Simulation summary

| Compound | Space group | System | Theory | Remark | Formation energy from the elements [eV/atom] | experiment |
|---|---|---|---|---|---|---|
| PbSiSb2 | R3m | - | r²SCAN+rVV10 | - | 0.23 | - |
| TiV3O8 (titanium vanadium oxide) | P2/m | - | PBEsol | - | -2.62 | - |
| HfZrTaN3 | P3m1 | - | PBE+D3(BJ)-ATM+SOC | - | -1.54 | - |
| triiron silicide | Pm-3m | - | PBE | - | -0.24 | Fe3Si (Fm-3m): formation enthalpy = -93.8 kJ/mol, or -0.243 eV/atom (298 K) |
| ordered Hf0.5Zr0.5Ta0.5Nb0.5O4 | Cmm2 | - | PBE | - | -2.97 | - |
| Sc4YN5 (scandium yttrium nitride) | C2/m | - | PBE | - | -1.82 | - |
| LiPdCu | Imma | - | SevenNet-0 (machine-learned potential) | - | -0.26 | - |
| CdN4 (cadmium nitride) | C2/m | - | LDA | - | 0.05 | - |
| LaPbAlTiO6 | P42/mmc | - | r2SCAN | - | -3.09 | - |
| Sn5ZnO6 (tin zinc oxide) | P4mm | - | r²SCAN+D3(BJ) | - | -1.38 | - |
| InSc4AlSb6 | Cm | - | PBE | - | -0.32 | - |
| ordered Hf0.5Ti0.5O2 | P4/mmm | - | PBEsol | - | -3.23 | HfTiO4 (orthorhombic alpha-PbO2 type, disordered, Pbcn): formation enthalpy = -2034 kJ/mol (powder, 298 K, oxide-melt solution calorimetry with tabulated oxide enthalpies) |
| W2MoCo20C6 | Fm-3m | - | PBE | - | 0.07 | - |
| aluminum tantalate | I41md | - | rSCAN | doubtful: it includes the strain energy of another functional's geometry | -3.17 | - |
| BiAlS3 (bismuth aluminum sulfide) | R3c | - | PBEsol | - | -0.69 | - |
| NaAgClBr | R3m | - | PET-MAD-S 1.6 (machine-learned potential) | - | -1.30 | - |
| ordered Sn0.5Ge0.5S | P4/mmm | - | PBEsol | - | -0.33 | - |
| NbP | I41md | - | PET-MAD-S 1.6 (machine-learned potential) | - | -1.11 | - |
| ordered CdSe0.5Te0.5 | R3m | - | PBEsol+D3(BJ) | - | -0.26 | - |
| β-silicon nitride | P63/m | initialized in the P63 phase | r2SCAN | - | -1.28 | formation enthalpy = -828 kJ/mol (powder, 298.15 K, fluorine combustion calorimetry) |
| K2TaBiO6 (potassium tantalum bismuth oxide) | P4/mmm | - | PBE | - | -1.85 | - |
| tantalum monosulfide | Pnma | - | revPBE | doubtful: it includes the strain energy of another functional's geometry | -0.62 | - |
| ordered Hf0.25Zr0.25Ti0.5Si2 | Cm | - | PBE | - | -0.58 | - |
| Ti2P2As3Cl3 | Cm | - | PBE+D3(BJ) | - | -0.58 | - |